Simulation summary

zinc-blende indium bismuthide
functional: PET-MAD-S 1.6 (machine-learned potential)
volume: 38.4 Å³ per atom
lab value: InBi (P4/nmm): volume 29.88 Å³/atom (diffraction)

MoGeSi [P4/mmm, no. 123]
functional: r2SCAN
volume: 14.2 Å³ per atom

Ru2PtGa4 [I4/mmm]
functional: r2SCAN+SOC
volume: 15.2 Å³ per atom

AcSBr [P4/nmm, no. 129]
functional: PET-OMat-S (machine-learned potential)
volume: 32.3 Å³ per atom

Ti₂NbIr [Ama2, no. 40]
functional: HSE06
volume: 15.9 Å³ per atom

CoPd₃Si₈ [Pm3̄m, no. 221]
functional: SevenNet-0 (machine-learned potential)
volume: 15.5 Å³ per atom

ordered YAl₀.₅In₀.₅O₃ [Cm, no. 8], -1% biaxial strain in the (100) plane
functional: PBEsol
volume: 12.5 Å³ per atom

AuAgIn₃Sn [Pmm2, no. 25], at 4.5 GPa
functional: PET-MAD-S 1.6 (machine-learned potential)
volume: 22.7 Å³ per atom